Computed values

ZnCo2Ge [Fm-3m] | DFT-r2SCAN | density of states within about 0.2 eV of the Fermi energy: 0.496 states/eV per atom | average electron speed at the Fermi level: 5.092 10⁵ m/s | spin polarization near EF: 27.61 % | maximum local spin moment: 0.553 Bohr magnetons
LuNi2Ge2 [I4/mmm] | WC | density of states within about 0.2 eV of the Fermi energy: 0.650 states/eV per atom
Li2Ag2Sn2Sb3As [Fmm2], -2.4% biaxial strain in the (100) plane | SCAN (remark: doubtful) | density of states within about 0.2 eV of the Fermi energy: 0.159 states/eV per atom
rocksalt hafnium nitride | rev-vdW-DF2 | density of states within about 0.2 eV of the Fermi energy: 0.305 states/eV per atom | average electron speed at the Fermi level: 10.78 10⁵ m/s
L10 iron palladium | DFT-r2SCAN | density of states within about 0.2 eV of the Fermi energy: 0.619 states/eV per atom | average electron speed at the Fermi level: 5.256 10⁵ m/s | spin polarization near EF: -59.73 % | maximum local spin moment: 3.225 Bohr magnetons; vs experiment: ordered moment = 3.01 μB (for Fe, extrapolated from room temperature to 0 K, by neutron diffraction)
Zr5TaC4 [P3m1] | r2SCAN+rVV10 | density of states within about 0.2 eV of the Fermi energy: 0.509 states/eV per atom
V4WCN4 [P3m1] | DFT-PBE | density of states within about 0.2 eV of the Fermi energy: 0.303 states/eV per atom
CuAuSn8 [C222] | DFT-PBEsol | density of states within about 0.2 eV of the Fermi energy: 0.457 states/eV per atom
Si2CGe [P-4m2], +1% (001) biaxial strain | DFT (LDA) | density of states within about 0.2 eV of the Fermi energy: 0.180 states/eV per atom | strain-induced change in total energy: 1.976 meV/atom | average in-plane normal stress (+ tensile, − compressive): 2.002 GPa
B1 silicon carbide | DFT-PBE | density of states within about 0.2 eV of the Fermi energy: 0.150 states/eV per atom | E − E(P3m1): 739.3 meV/atom | average electron speed at the Fermi level: 5.020 10⁵ m/s
CrCuInAl [P4mm] | DFT (LDA) (remark: not the ground state) | density of states within about 0.2 eV of the Fermi energy: 0.556 states/eV per atom | average electron speed at the Fermi level: 3.596 10⁵ m/s | spin polarization near EF: -14.23 % | maximum local spin moment: 2.085 Bohr magnetons
ordered Si1.5Ge0.5C [Imm2] | DFT-r2SCAN | density of states within about 0.2 eV of the Fermi energy: 0.126 states/eV per atom
HfTaO4 [I-4m2], at 12 GPa | DFT-PBEsol | density of states within about 0.2 eV of the Fermi energy: 0.457 states/eV per atom
MnMoGe2 [P2_1] | WC | density of states within about 0.2 eV of the Fermi energy: 0.606 states/eV per atom | spin polarization near EF: 1.59 % | maximum local spin moment: 2.499 Bohr magnetons
Sr2Ti2Sb2OF2 [I4/mmm], +1.5% (001) biaxial strain | WC | density of states within about 0.2 eV of the Fermi energy: 0.411 states/eV per atom
NiAl2 [C2/m], -1.5% (001) biaxial strain | DFT-PBEsol | density of states within about 0.2 eV of the Fermi energy: 0.332 states/eV per atom | strain-induced change in total energy: 4.476 meV/atom | average in-plane normal stress (+ tensile, − compressive): -3.630 GPa
CaHfH6 [R-3m] | PW91 | density of states within about 0.2 eV of the Fermi energy: 0.055 states/eV per atom
WSiO4 [F-43m] | DFT-r2SCAN | density of states within about 0.2 eV of the Fermi energy: 0.905 states/eV per atom
ordered Ta0.75Nb0.25C [Cmmm], +3% strain along [001], no Poisson relaxation | DFT-PBEsol | density of states within about 0.2 eV of the Fermi energy: 0.334 states/eV per atom
CoAgCu2 [P4/mmm], at 7.5 gigapascals | DFT (LDA) | density of states within about 0.2 eV of the Fermi energy: 0.867 states/eV per atom | spin polarization near EF: -68.64 % | maximum local spin moment: 1.355 Bohr magnetons
tungsten trisulfide (WS3) [Pm-3m] | DFT-PBE | density of states within about 0.2 eV of the Fermi energy: 0.652 states/eV per atom | average electron speed at the Fermi level: 5.117 10⁵ m/s
Ba [P63/mmc] | revTPSS | density of states within about 0.2 eV of the Fermi energy: 1.757 states/eV per atom
TiPdGe2 [Pmn21], +1.12% shear strain between [001] and [100] | DFT-PBEsol | density of states within about 0.2 eV of the Fermi energy: 0.353 states/eV per atom | strain-induced change in total energy: 0.123 meV/atom | shearing stress: 0.206 GPa
Ti2MoIrSi4 [Pm], -1.5% (001) biaxial strain | DFT-PBE (remark: doubtful: the average over energy may be far from the value at the Fermi level itself, and can even change the other way) | density of states within about 0.2 eV of the Fermi energy: 0.506 states/eV per atom
MgY4ScRh2 [R-3m] | optB88-vdW | density of states within about 0.2 eV of the Fermi energy: 0.916 states/eV per atom
ordered Hf0.25Ti0.75Si [Pmmm], +1% (010) biaxial strain | DFT-PBEsol | density of states within about 0.2 eV of the Fermi energy: 0.543 states/eV per atom | average in-plane normal stress (+ tensile, − compressive): 1.891 GPa
IrRhCu6 [P-6m2] | vdW-DF2 | density of states within about 0.2 eV of the Fermi energy: 0.803 states/eV per atom
MgCu3O4 [P-43m] | MS2 | density of states within about 0.2 eV of the Fermi energy: 0.535 states/eV per atom | spin polarization near EF: -90.55 % | maximum local spin moment: 0.640 Bohr magnetons
LiCdSn [P6_3/mmc] | PBE+rVV10L (remark: doubtful) | density of states within about 0.2 eV of the Fermi energy: 0.382 states/eV per atom
FeB-type lanthanum monosilicide, at 3 gigapascals | PBE+D4 | density of states within about 0.2 eV of the Fermi energy: 0.811 states/eV per atom
LiIn [R-3m] | LAK | density of states within about 0.2 eV of the Fermi energy: 0.417 states/eV per atom | average electron speed at the Fermi level: 9.745 10⁵ m/s
MnN [Fm-3m] | DFT-r2SCAN | density of states within about 0.2 eV of the Fermi energy: 0.355 states/eV per atom | average electron speed at the Fermi level: 7.444 10⁵ m/s | spin polarization near EF: 41.54 % | maximum local spin moment: 3.247 Bohr magnetons; vs experiment: MnN (θ, tetragonally distorted rocksalt, I4/mmm): ordered moment = 3.3 μB (for Mn, 298 K, neutron powder diffraction)